First-principles data

Zn3Cd3S2Se4 (P3m1) | GGA-PBEsol | V/N 24.1 Å³/atom
Ti5Al11 (P4mm) | GGA-PBEsol | V/N 15.5 Å³/atom
SrAg4Sn (F-43m) | PET-OMAD-S (machine-learned potential) | V/N 20.7 Å³/atom
Mn2Fe2Ni3 intermetallic (R3m) | PET-OMat-S (machine-learned potential) | V/N 10.7 Å³/atom
FeNO4 (C2) | PET-OMat-S (machine-learned potential) | V/N 12.6 Å³/atom
Mn3Fe3Co2Ni4 (P2/m) | GGA-PBEsol | V/N 11.3 Å³/atom
Zn2In2N2SO (Pm) | SevenNet-l3i5 (machine-learned potential) | V/N 16.3 Å³/atom
In2Ga2AsSb3 (R-3m) | r²SCAN+SOC | V/N 24.7 Å³/atom
monoclinic fergusonite NbLuO4, -2% axial strain in the [010] direction | HSE | V/N 11.7 Å³/atom
TaHfSi2C4 (P3m1) | r²SCAN-L | V/N 12.7 Å³/atom
La2Pd3CuSi4 (P-4m2) | r²SCAN | V/N 18.1 Å³/atom
Ir3Au (P4/mmm) | OFR2 | V/N 14.9 Å³/atom
NiCu10Al3 intermetallic (P3m1), external pressure of 8 GPa | PET-OMat-S (machine-learned potential) | V/N 11.8 Å³/atom
UPSe (P4/nmm), +1.6% axial strain in the [001] direction | GGA-PBEsol | V/N 19.9 Å³/atom [experimental value: unstrained UPSe (P4/nmm): volume = 21.30 Å³/atom (diffraction)]
TiNbMo5 (Fmm2), -0.5% uniaxial strain along [010] | MACE-MPA-0 (machine-learned potential) | V/N 16.2 Å³/atom
Mg2BaP2O8 (P-3), (0001)-plane biaxial strain: -1% | HSE | V/N 15.2 Å³/atom